Crystal; Space group; Theory; Remark; Result; expt.
diboron trioxide (B2O3); C2; r2SCAN+rVV10; without LO-TO splitting; maximum zone-center phonon frequency (no LO-TO splitting) 1580 cm^-1; -
half-Heusler LuNiSb; -; r2SCAN meta-GGA; -; average volume per atom 20.1 Å3/atom; volume = 20.04 Å³/atom (diffraction)
infinite-layer SrFeO2; P4/mmm; r2SCAN meta-GGA; -; E_f -2.24 eV atom⁻¹; -
Zr5AlSn3; P63/mcm; PBEsol, quasi-harmonic to first order; -; "αL (directional mean, 300 K, PBEsol) 8.8 ppm/°C; average linear thermal expansion coefficient from 300 to 1000 K calculated with PBEsol 9.2 ppm/°C; average Grüneisen parameter at 300 K (PBEsol) 1.58; thermal pressure coefficient αK_T at 300 K (PBEsol) 3.01 MPa/K"; -
Be2(BO3)(ClO2); C2; r2SCAN+rVV10; -; average volume per atom 10.8 Å3/atom; -
CsCeCuS3; Cmcm; r2SCAN meta-GGA; -; "clamped-ion dielectric permittivity ε(∞) 6.74; frequency of the lowest-lying optical mode 46 cm^-1; ω_max(Γ) with LO–TO splitting 323 cm^-1; local-mode frequency of copper with the rest of the lattice clamped 135 cm^-1"; -
zinc metavanadate (ZnV2O6); C2; r2SCAN+rVV10; -; bulk modulus B0 15 GPa; ZnV2O6 (monoclinic ambient phase, C2/m): bulk modulus = 129 GPa (300 K, high-pressure synchrotron powder XRD)
Zn3WN4; P-43m; r2SCAN meta-GGA; -; effective mass of electrons 0.92 m_e; -